| Formula | Space group | Case | Theory | Result | experiment |
|---|---|---|---|---|---|
| Ta2WMoC4 | Amm2 | - | r²SCAN | cell volume per atom 10.9 Å^3/atom | - |
| AgBO2 | C2/m | - | HSE06 | calculated energy band gap 3.24 eV | - |
| MgZnO2 | P4/mmm | at 15 GPa | LDA | calculated lowest direct bandgap 3.533 eV | MgZnO2 (alloy, P63mc): band gap 4.5 eV (film) |
| NbW3 | Fm-3m | - | vdW-DF2 | electronic DOS in a window of about ±0.2 eV centered on the Fermi energy 0.447 states/eV per atom; Fermi velocity averaged over the Fermi surface 7.611 10⁵ m/s | - |
| MoTaCN | P31m | - | GGA-PBEsol | ρ(300 K) 33.1 micro-ohm cm | - |
| Mg3ZnO4 | Pmmm | at 4 GPa | PET-MAD-S 1.6 (machine-learned potential) | mean phonon thermal conductivity κ_ph at a temperature of 300 K 21.98 W/(m·K); lattice thermal conductivity (κ_xx + κ_yy + κ_zz)/3 at 300 K with one isotope per element 22.96 W/(m·K) | - |
| NaLuRuH6 | F-43m | - | GGA-PBEsol | formation energy from the elements -0.53 eV/atom | - |
| In2AlBAs4 | Amm2 | +2.25% biaxial strain in the (001) plane, other dimensions held | r²SCAN | mean nearest-neighbour (NN) spacing 2.364 Å; shortest bond length from B to its first coordination sphere 2.176 Å; d_max from B to its first coordination shell 2.372 Å | - |
| Zr2SiN | R-3m | - | LDA | Debye temperature from elastic constants 400.0 K | - |
| Mg2NH | R-3m | - | HSE06 | calculated lowest direct bandgap 3.210 eV | - |
| NaLi2TaO4 | C2/m | - | BLYP | formation energy from the elements -2.56 eV/atom | - |
| V3GaO6 | R3 | - | r²SCAN | mass density 5.304 g/cm3; mean nearest-neighbour (NN) spacing 1.948 Å; lattice parameter a 5.006 Å; cell parameter along the c axis 13.78 Å; average distance from the Ga site to its 6 nearest neighbors 2.009 Å | - |
| TaAlPt4 | F-43m | - | GGA-PBEsol | calculated energy band gap 0.00 eV | - |
| Sc3Rh2Ag | P4/mmm | - | r²SCAN | lattice parameter a 3.194 Å; cell parameter along the c axis 10.41 Å; mass density 7.012 g/cm3; mean nearest-neighbour (NN) spacing 2.807 Å | - |
| Hf2Ta2C3N | Pmmm | - | LDA | cell volume per atom 11.2 Å^3/atom | - |
| InAlB2P4 | Pm | - | r²SCAN | average distance from the In site to its 4 nearest neighbors 2.427 Å | - |
| Ga4Sb3P | P-43m | -3% uniaxial strain along [111] | HSE06 | calculated energy band gap 0.35 eV | - |
| BeZnTe2 | P3m1 | -0.75% biaxial strain in the (0001) plane | r²SCAN | cell volume per atom 25.3 Å^3/atom | - |
| CuAlSeS | Pm | - | r²SCAN | conduction-band effective mass 0.59 m₀ | - |
| MnCu2Sb | Fm-3m | - | PBEsol+SOC | magnetic moment 0.97 Bohr magnetons per atom | - |
| PTeSe | C2/m | - | GGA-PBEsol | electronic DOS in a window of about ±0.2 eV centered on the Fermi energy 0.352 states/eV per atom | - |
| HfTaSi | Ima2 | - | r²SCAN | cell volume per atom 17.1 Å^3/atom | - |
| Zn2STe | R3m | - | HSE06 | calculated lowest direct bandgap 1.276 eV | - |
| RuGeSi | P-62m | - | GGA-PBEsol | lattice parameter a 6.685 Å; cell parameter along the c axis 3.351 Å; mass density 7.750 g/cm3; mean nearest-neighbour (NN) spacing 2.483 Å | - |